Calculated properties

| Compound | Space group | Theory | Remark | Result | experiment |
|---|---|---|---|---|---|
| Ni4P | P-421c | DFT (r2SCAN) | - | volume 10.8 Å³/atom | - |
| ScRu2Si2 | I4/mmm | DFT-PBEsol | - | volume 15.5 Å³/atom | - |
| potassium cuprate(III) | Cmcm | hybrid DFT (HSE06) | without LO-TO splitting | top zone-centre optical mode 708 cm-1 | - |
| IrPtBe3 | I4mm | r2SCAN+rVV10 | - | density ρ 13.19 g/cc; energy relative to competing phases 1 meV atom⁻¹; cohesive energy per atom 5.74 eV per atom; Fermi-level density of states 0.13 per eV per atom | - |
| SrPb2F6 | Immm | hybrid DFT (HSE06) | - | volume 17.2 Å³/atom | - |
| Ba3Ge2O4Te3 | R3m | DFT (r2SCAN) | - | density ρ 5.24 g/cc; energy relative to competing phases -19 meV atom⁻¹; cohesive energy per atom 4.69 eV per atom | density = 5.366 g/cm³ (trigonal, calculated from lattice parameters, X-ray) |
| Zr6CoBi2 | P-62m | DFT (r2SCAN) | - | density ρ 8.57 g/cc; energy relative to competing phases -42 meV atom⁻¹; cohesive energy per atom 5.22 eV per atom; Fermi-level density of states 0.66 per eV per atom | - |
| Pt5PbGe | P4/mmm | DFT-PBEsol | - | Allen–Dynes logarithmic average frequency 8.4 meV; λ × mean-squared phonon energy 12 meV² | - |
| SrBe(CO3)2 | C2 | r2SCAN, static, by perturbation theory | - | static Kurtz–Perry effective NLO coefficient dKP 1.46 pm/V; maximum static SHG coefficient for parallel polarizations 2.01 pm/V | - |
| TlPd2S3 | P-3m1 | DFT (r2SCAN) | without LO-TO splitting | top zone-centre optical mode 323 cm-1 | - |
| Lu2BiThO4 | P4/mmm | r2SCAN+rVV10 | - | density ρ 10.24 g/cc; energy relative to competing phases 36 meV atom⁻¹; cohesive energy per atom 7.06 eV per atom; Fermi-level density of states 0.07 per eV per atom | - |
| Na4Si3B3O12Cl | P-43n | r2SCAN+rVV10 | - | static dielectric constant ε0 5.6 | - |
| orthorhombic calcium metatantalate | - | DFT (r2SCAN) | - | volume 12.4 Å³/atom | volume = 12.41 Å³/atom (diffraction) |
| inverse perovskite Ti3InN | - | r2SCAN, from the Fermi surface | - | mean plasma frequency 1.02 eV | - |
| LiNiRuGe | P4/nmm | DFT (r2SCAN) | - | density ρ 8.30 g/cc; energy relative to competing phases 38 meV atom⁻¹; cohesive energy per atom 4.36 eV per atom; Fermi-level density of states 0.55 per eV per atom | - |
| FeOsIr4 | P4/mmm | DFT (r2SCAN) | - | magnetization M 0.00 Bohr magnetons per atom | - |
| K3Cu4Se4 | P-6m2 | r2SCAN+rVV10 | - | formation energy from the elements -0.67 eV per atom | - |
| strontium hafnium sulfide | Pnma | DD-r2SCANH with spin-orbit coupling | - | computed E_gap 1.78 eV | - |
| α-zirconium nitride chloride | Pmmn | r2SCAN+D4 | - | static dielectric constant ε0 16.0 | - |
| Ba2Pd2Si | Fdd2 | DFT (r2SCAN) | - | formation energy from the elements -0.68 eV per atom | - |
| TlSbO3 | Fd-3m | hybrid DFT (HSE06) | - | computed lowest direct bandgap 1.30 eV | - |
| CoNbTe2 | Cmce | the learned potential PET-OMATPES (at r2SCAN+rVV10's structures) | - | ML-potential formation energy E_form -0.379 eV per atom; E − E(mixture or other trial) by ML potential 25 meV atom⁻¹; residual pressure from a machine-learned potential at the DFT-optimized cell 1.5 GPa | - |
| LaTh2 | P4/nmm | DFT-PBEsol | - | volume 31.4 Å³/atom | - |
| metatitanic acid | Amm2 | r2SCAN+D4 | - | density ρ 3.14 g/cc; energy relative to competing phases 58 meV atom⁻¹ | - |
| UTc2 | R-3m | DFT (r2SCAN) | - | magnetization M 0.43 Bohr magnetons per atom | - |
| Sr2PdC3 | P-3m1 | DFT (r2SCAN) | - | maximum phonon frequency ω_max at the Gamma point (no NAC) 1405 cm-1; minimum optical vibrational frequency 26 cm-1; r.m.s. frequency √⟨ω²⟩ of the vibrational modes 682 cm-1 | - |
| RbYTe2 | P63/mmc | hybrid DFT (HSE06) | - | magnetization M 0.00 Bohr magnetons per atom | - |
| K2TlSb2 | Pnma | r2SCAN+rVV10 | - | magnetization M 0.00 Bohr magnetons per atom | - |
| antimony trioxide | Cmc21 | r2SCAN+rVV10 | - | magnetization M 0.00 Bohr magnetons per atom | - |
| potassium iodate | R-3 | hybrid DFT (HSE06) | - | computed E_gap 5.63 eV | KIO3 (P1): optical gap = 4.02 eV (single crystal, 298 K, optical absorption edge) |
| tin triphosphide | R-3m | DFT (r2SCAN) | - | rms Fermi velocity 7.22 10⁵ m/s | - |
| thorium tritelluride | Cmcm | r2SCAN+rVV10 | - | flat-surface solar absorptance 51 %; plasmonic FOM (−Re ε/Im ε) at 1550 nm 2.44; reflectance at 1550 nm 70 %; polarization contrast in reflectance at 1550 nm 62 points | - |